Computed values

Calculations on Cu₂GeSe₄ (I4̄2m) with PBEsol yield a calculated Eg of 0.0 eV.
Calculations on intermetallic Mo₄Re(100) (C2/m) (d_slab = 6.4 Å) with optB88-vdW yield a calculated Eg of 0.0 eV.
With PBEsol, we obtain for the (100) surface plane of ZnSnO₃ (zinc tin oxide) (C2/m) (d_slab = 6.3 Å) a calculated Eg of 0.5 eV. As measured, bulk ZnSnO3 (R-3) has an optical gap of 3.7 eV (at an unstated temperature, by optical absorption).
Calculations on LaGe₂NbO₈ (I4̄m2) with HSE03 yield a calculated Eg of 3.6 eV.
With HSE06@PBE, we obtain for a 2D form of Ga₂TeSe (P3̄m1) (layer number N = 1) a calculated Eg of 1.9 eV. Experiment gives GaTe0.5Se0.5 (alloy, monoclinic, C2/m) a band gap of 1.8 eV (nanostructure, photoluminescence).
With WC, we obtain for TaVN₂ (tantalum vanadium nitride) (P6̄) a calculated Eg of 0.0 eV.
With LDA, we obtain for a 2D form of ZrSnSe₄ (zirconium tin selenide) (C2/m) (layer number N = 1) a calculated Eg of 0.0 eV.
Calculations on rock-salt ZnO (Fm-3m) with WC yield a calculated Eg of 1.0 eV. Measurements on ZnO (P63mc) find a band gap of 3.3 eV (298 K).